Calculated properties

formula  symmetry  system  theory  remark  result  expt.
SnGe2Si3N8  C2, No. 5  -  SevenNet-l3i5 (machine-learned potential)  without LO-TO splitting  highest phonon wavenumber at q = 0 (without LO–TO splitting) 924 cm⁻¹  -
TiO2  Fd-3m, No. 227  -2.4% biaxial strain in the (001) plane  PBE+U  -  average volume per atom 25 Å^3/atom  unstrained TiO2 (P42/mnm): volume = 10.39 Å³/atom (diffraction)
MnFePd3Ni3  Amm2, No. 38  +3% biaxial strain in the (001) plane  DFT-PBEsol  -  a 3.792 angstrom; unit-cell parameter b 7.668 angstrom; c-axis length 7.051 angstrom; density 9.819 g/cm³; average nearest-neighbour interatomic distance 2.546 angstrom; shortest Ni–X distance (X in the first shell) 2.530 angstrom  -
Y2ScInN4  C2/m  -  PW91  -  conduction-band effective mass 0.39 m_e  -
Ga6Se5S  -  2D form  SCAN  doubtful  conduction band minimum below the vacuum level 3.7 eV  -
LiCuCl2  Pmn21  -  PET-OMAD-S (machine-learned potential)  -  average volume per atom 19 Å^3/atom  -
orthorhombic ZnSiN2  -  -  rev-vdW-DF2  -  theoretical band-gap energy 3.2 eV  -
NbWS4  P-6m2  -  rev-vdW-DF2  -  density 6.002 g/cm³; average nearest-neighbour interatomic distance 2.447 angstrom; a 3.249 angstrom; c-axis length 12.26 angstrom; average nearest-neighbor distance at the 3-coordinate S site 2.447 angstrom  -
LaPd2Ge2  I4/mmm  -  DFT (LDA)  -  electronic density of states near the Fermi level (within about 0.2 eV) 0.583 states/eV per atom  -
In5Ga2PAs6  R3m, No. 160  -1.5% biaxial strain in the (0001) plane  DFT-PBEsol  -  average volume per atom 26 Å^3/atom  -
BaSrHf2O6  P4/mmm  -  DFT-PBE  -  enthalpy of formation -3.5 eV per atom  -
Bi2Te3  R-3m, No. 166  -1.2% biaxial strain in the (0001) plane  PBE+D3(BJ)  -  a 4.335 angstrom; c-axis length 30.66 angstrom; density 7.994 g/cm³; average nearest-neighbour interatomic distance 3.094 angstrom; shortest Te–X distance (X in the first shell) 3.059 angstrom; distance from tellurium to the furthest atom in its first coordination sphere 3.232 angstrom  unstrained Bi2Te3 (Sb2Te3 type, R-3m): a = 4.35, c = 30.3 Å; unstrained Bi2Te3 (tellurobismuthite, R-3m): density = 7.642 g/cm³ (natural mineral, Dahlonega)